Calculated properties

Formula	Symmetry	System	expt.	Method	Remark	Result
trigonal ZrNbTe₄	P-3m1	neutral Te-on-Nb antisite defect, 24-atom supercell, referenced to the pure elements	-	r²SCAN	doubtful: it includes the strain energy of another functional's geometry	formation energy 3.1 eV
trigonal Sc₃PtZn₃Si₂	P31m	neutral Xe in an interstitial position, 27-atom supercell, referenced to the pure elements	-	r2SCAN+SOC	-	formation energy 10.5 eV
ScBiO4	P2/c	(001) surface, 10.6 Å film	-	HSE06	-	electron affinity 5.8 eV
rhombohedral SrCa₂TeO₆	R-3	neutral Sr-on-Ca antisite defect, 40-atom supercell, referenced to the pure elements	-	PBEsol	-	formation energy 0.1 eV
Hf2Si	I4/mcm	Be substituting for Si, 1 in 8	-	r²SCAN	-	density of states within about 0.4 eV of the Fermi level 0.559 states/eV per atom
orthorhombic GaAlNAs	Pmn2₁	(100) facet, 3.5 Å thin film	-	r2SCAN+D4	-	ionization potential 5.8 eV
trigonal In₂BNP₂	P3m1	neutral In-on-P antisite defect (4-fold site), 24-atom supercell, referenced to the pure elements	-	PBEsol	-	formation energy 1.1 eV
monoclinic Co₃NiS₈	C2/m	-	-	r²SCAN	-	density of states within about 0.4 eV of the Fermi level 0.559 states/eV per atom
Au2Ag7Sn3	Amm2	Ga substituting for Sn (next to 6 Ag and 6 Sn), 1 in 9	-	PET-OMat-S (machine-learned potential)	-	substitution energy -0.4 eV
monoclinic Ir₃PtCu₄	C2/m	Cu-site Au (next to 6 Cu and 6 Ir), 1 out of 16	-	vdW-DF2	doubtful: it includes the strain energy of another functional's geometry	substitution energy 0.4 eV
tetragonal BeCdSn₂As₄	I-4	Sn-site Si (site 2 of 2), 1 out of 8	-	MS-B86bl	doubtful: it includes the strain energy of another functional's geometry	substitution energy 0.0 eV
monoclinic KO₃I	P2₁/m	(010) facet, 6.4 Å thin film	bulk KO3I (P1): optical gap 4.02 eV (single crystal, 298 K, optical absorption edge)	HSE06@PBE	-	calculated smallest direct gap 5.665 eV
In4AsSb3	C2/m	-	-	PBEsol	-	elastic Debye temperature 182.9 K
monoclinic V₃GaO₈	Cm	vanadium-site Ti (site 1 of 3), 16.7% Ti-doped	-	PBE0	doubtful: the cells may differ in a second way, such as a distortion that only some of them made, so their differences needn't come from the stated change	calculated widest gap near the Fermi level 2.849 eV; calculated gap between filled and empty levels 2.849 eV
tetragonal Nb₅Se₄	I4/m	Nb-site Al (7-fold site), 1 out of 15	-	HSE06	doubtful: it includes the strain energy of another functional's geometry	substitution energy 1.6 eV
rhombohedral Pb₃Sn₂S₂Se₃	R3m	S-site Te (next to 6 Pb), 1 out of 8	-	r²SCAN	-	substitution energy 0.6 eV
cubic tungsten	Pm-3n	(110) facet, 8.0 Å thin film	W (Im-3m): mean surface energy 2.9 J/m² (crystal-vapour)	HSE03	doubtful: it includes the strain energy of another functional's geometry	surface energy 4.0 J/m²
cubic Ti₃Ni	Pm-3n	Ni-site Zn, 1 out of 8	-	PET-OMat-S (machine-learned potential)	-	substitution energy 0.5 eV
tetragonal Ru₂RhNi₂Al₅	P4mm	-	-	HSE06	doubtful: it includes the strain energy of another functional's geometry	formation energy -0.9 eV per atom
BaNiO₂	-	(100)-cut slab, thickness ≈ 14 Å, Se substituted for the outermost O	-	r²SCAN	-	density of states within about 0.2 eV of the Fermi level 0.189 states/eV per atom; spin polarisation near the Fermi level 32.79 %; largest spin moment on one atom 0.293 μB
tetragonal Sr₄GeS₅	I4	neutral S-on-Ge antisite defect, 40 atoms/cell	-	r²SCAN	-	calculated widest gap near the Fermi level 1.641 eV; calculated gap between filled and empty levels 1.641 eV
orthorhombic La₃Pt₃P₂	Cmcm	-	-	PBEsol	-	bulk modulus 98 GPa
hexagonal yttrium indium oxide	P6₃cm	-	band gap 3.8 eV (powder, diffuse reflectance edge)	HSE06	-	calculated widest gap near the Fermi level 3.600 eV; calculated gap between filled and empty levels 3.600 eV
Mg5In	C2/m	Al substituting for Mg (site 3 of 3), 1 in 45	-	r²SCAN	-	density of states within about 0.4 eV of the Fermi level 0.365 states/eV per atom
cubic ZrV₄Mo	F-43m	-	-	r²SCAN	-	lattice constant a 7.152 Å
cubic ErTl	Pm-3m	-	volume 25.64 Å³/atom (diffraction)	r²SCAN	-	volume 27 Å³ per atom
monoclinic HfTi₂VO₈	Cm	neutral O vacancy (site 8 of 8), 36 atoms/cell	-	PBEsol+U	-	net spin moment of the cell 5 μB; largest spin moment on one atom 1.838 μB
TiFePt₂	-	(100)-cut slab, film thickness ca. 8 Å, Miller indices {110} in the underlying tetragonal lattice, Mn substitution at the outermost Fe positions	-	LDA	doubtful	work function 4.4 eV
Ca3CuRhO6	C2/c	-	-	vdW-DF2	doubtful: the cells may be in different spin or electronic states, so their differences needn't come from the stated change	calculated widest gap near the Fermi level 2.049 eV
tetragonal ordered BeSe₀.₅Te₀.₅	P-4m2	-	-	DD-RSH-CAM	-	calculated widest gap near the Fermi level 2.903 eV; calculated gap between filled and empty levels 2.903 eV
MgPd2Zn	I4/mmm	neutral Mg-on-Zn antisite, 32-atom cell	-	v2-sregTM	-	density of states within about 0.4 eV of the Fermi level 0.265 states/eV per atom
SrCu2O2	I41/amd	-	-	MACE-MPA-0 (machine-learned potential)	-	formation energy -1.5 eV per atom